Calculated properties

PBE gives the neutral Vac_B defect in orthorhombic NiB [Cmcm] (24-atom host supercell) an average outward relaxation of the first-neighbor shell around the defect of -0.014 Å and a largest atomic shift in the host crystal of 0.103 Å.
PBE gives a neutral K-on-Rb antisite in RbKH2 [R-3m] (28-atom cell) an average outward relaxation of the first-neighbor shell around the defect of -0.074 Å and a largest atomic shift in the host crystal of 0.074 Å.
PBE predicts that the neutral Vac_Zr defect in hexagonal ZrN [P63/mmc] (36-atom host supercell) has a DOS near EF (about ±0.4 eV) of 0.286 states/eV per atom.
PBE+U gives cubic MgZnRh4O8 [F-43m] an effective mass of electrons of 0.57 m0.
rev-vdW-DF2 predicts that a two-dimensional (2D) nanosheet of rhombohedral SnGe3SSe3 [R3m] (1-layer slab) (remark: doubtful) has a work function φ of 5.34 eV.
PBEsol predicts that SrAl2Si2 [P-3m1] has a cell length a of 4.178 Å and a length of lattice vector c of 7.327 Å. Measurements on it find a = 4.19, c = 7.429 Å (trigonal CaAl2Si2-type, powder XRD).
PBEsol predicts that a (100) surface slab of Pd2Au3 (film thickness ~8 Å, {211}-oriented with respect to the parent cubic axes, Ag in place of the outermost Pd) has a work function φ of 4.61 eV.
PET-OMat-S (machine-learned potential) predicts that the neutral Vac_Ca defect in rhombohedral Ca2NI [R-3m] (28-atom simulation cell, with respect to the elemental phases) has an E_f of 4.76 eV.
r²SCAN gives the (11-20) surface of PdTeSe [P3m1] (9.8 Å film) a work function φ of 4.68 eV.
SevenNet-0 (machine-learned potential) gives a tetragonal Na2ClF(110) slab [P4/mmm] (d_slab = 10.6 Å) a surface energy γ of 0.07 J m-2.
r2SCAN+rVV10 predicts that the neutral Vac_Te defect (site 3 of 3) in trigonal ordered MoSe0.5Te1.5 [P3m1] (24-atom host supercell) (remark: doubtful) has a net magnetic moment of the simulation cell (spin only) of 0.125 μB and a highest spin magnetic moment among all atomic sites of 0.048 μB.
r²SCAN predicts that TaMoSe4 [P-6m2] has a DOS near EF (about ±0.4 eV) of 0.345 states/eV per atom.